DFT results

PET-OMat-S+D3(BJ) (machine-learned potential) gives Cd4HgS3Se2 (Imm2) a Hill-averaged shear modulus GH of 14.88 GPa, a Hill-averaged Young's modulus of 40.89 GPa, a Hill-averaged Poisson ratio of 0.374, an isotropic aggregate VP of 3.624 km s⁻¹, a polycrystalline shear wave velocity of 1.626 km s⁻¹ and a Debye temperature from elastic constants of 182.8 K.
rVV10 predicts that ordered PtSe0.75S1.25 (Pm, monoclinic) has a formation energy from the elements of -0.41 eV per atom.
r2SCAN+rVV10 gives galena (PbS) (remark: without LO-TO splitting) an ω_max(Γ) of 61 cm⁻¹. Experimentally, it has a highest zone-centre phonon of 65.04 cm⁻¹ (300 K, zone-centre TO phonon).
r2SCAN+rVV10 predicts that RhZnAl4 (I41/amd, tetragonal) has an atomic volume of 16.8 Å^3/atom.
DFT-PBEsol predicts that CdB2SiO6 (R-3, rhombohedral) has a static relative permittivity of 9.2.
revTPSS gives Cs2AgBr (R3m) a calculated direct band gap of 2.001 eV.
rVV10 gives HgP2 (P63/mmc) (at 4 GPa) an atomic volume of 21.0 Å^3/atom.
MACE-MPA-0 (machine-learned potential) gives ZnTl2SnSb4 (I-42m) a compression modulus of 41 GPa.
hybrid DFT (HSE06) predicts that KHS (P21/m, monoclinic) (-1.2% (001) biaxial strain) has a calculated direct band gap of 4.448 eV.
DFT-PBEsol gives HgPbF6 (R-3) (on the lattice of HgSnF6) an average nearest-neighbor distance ⟨dNN⟩ of 2.110 Å and a ⟨dNN⟩ (Pb site, 6-fold coordination) of 2.087 Å.
SOGGA11 predicts that Li2AlInSe4 (I-4) (remark: doubtful: it includes the strain energy of another functional's geometry) has a formation energy from the elements of -0.92 eV per atom.
hybrid DFT (HSE06) gives Sc4CB (P2/m, monoclinic) an atomic volume of 19.2 Å^3/atom.